First-principles data

Q: What does PET-OMat-S (machine-learned potential) give for BaPdO$_3$ (space group P6$_3$mc) (-1.2% uniaxial strain along [11-20])?
A: The V/N is 16 Å^3/atom.

Task: estimate the r²SCAN result for Ca$_2$Cu$_3$Sb (space group R$\bar{3}$m).
Answer: V/N 19 Å^3/atom

Task: estimate the r²SCAN result for Sc$_2$IrNi (space group Cmmm).
Answer: V/N 16 Å^3/atom

Task: estimate the r²SCAN result for copper aluminium disulphide (space group P6$_3$/mmc).
Answer: V/N 19 Å^3/atom
As measured, CuAlS2 (I-42d) has a volume of 18.57 Å³/atom (diffraction).

Q: What does GGA-PBEsol give for PtAg$_3$Zn$_4$ (space group P4/mmm)?
A: The V/N is 15 Å^3/atom.

Task: estimate the PBEsol+D3(BJ) result for AsSBr (space group P2$_1$/m).
Answer: V/N 23 Å^3/atom

Q: What does HSE06 give for Sr$_2$MgSb$_2$ (space group Cmc2$_1$) (-0.8% uniaxial strain along [001])?
A: The V/N is 34 Å^3/atom.

Task: estimate the r²SCAN result for Ag2CdSiS4 (space group Pmn21) (-1.2% biaxial strain in the (010) plane).
Answer: V/N 22 Å^3/atom

Q: What does r²SCAN give for Ca3Cd2 (space group P-3m1)?
A: The V/N is 33 Å^3/atom.

Task: estimate the r²SCAN result for RbCsMgBrCl$_3$ (space group I4mm) (+3% biaxial strain in the (001) plane).
Answer: V/N 33 Å^3/atom

Task: estimate the GGA-PBEsol result for K$_3$VSe$_4$ (space group I$\bar{4}$3m).
Answer: V/N 30 Å^3/atom

Task: estimate the LDA result for Sr$_2$ZnTe$_2$F$_2$ (space group P$\bar{4}$m2).
Answer: V/N 23 Å^3/atom

Task: estimate the r²SCAN result for NiCuIn$_4$ (space group P4/mmm).
Answer: V/N 20 Å^3/atom

Q: What does GAM give for Cr6O (space group P-31m)?
A: The V/N is 11 Å^3/atom.

Task: estimate the PET-OMAD-S (machine-learned potential) result for Cd$_3$Cu (space group Pmm2).
Answer: V/N 18 Å^3/atom

Task: estimate the LDA result for MgGePAs (space group R3m).
Answer: V/N 23 Å^3/atom